## orthorhombic LaScO3
G0W0 with spin-orbit coupling results
calculated band gap: 7.0 eV
lab value: band gap = 6.0 eV (onset of optical conductivity)

## NdZnSbO (P4/nmm)
HSE06+D3 results
remark: 4f levels left out
calculated band gap: 0.8 eV

## V16Si7CO56 (R-3)
r²SCAN results
calculated band gap: 2.4 eV

## Sr3(BO3)As (P63/mmc)
HSE06 results
calculated band gap: 2.8 eV

## CaWO4 (I41/a)
DD-r2SCANH with spin-orbit coupling results
calculated band gap: 7.0 eV

## Cd2AsBr (I-42d)
HSE06 results
calculated band gap: 1.4 eV

## In2BiSe (I41/amd)
HSE06 with spin-orbit coupling results
calculated band gap: 0.0 eV

## Bi7Cu16TaO32 (C2)
HSEsol results
calculated band gap: 1.4 eV

## Mg16Zn8PoSe15S8 (P1)
r2SCANh results
calculated band gap: 3.4 eV

## Rb2Pb2Te3 (Pnma)
r2SCAN+rVV10 results
calculated band gap: 1.3 eV

## cubic double perovskite Pb2ScTaO6
HSE06 results
calculated band gap: 3.6 eV

## Sr24Hf5MoO36 (P-3)
r2SCAN0 results
calculated band gap: 3.1 eV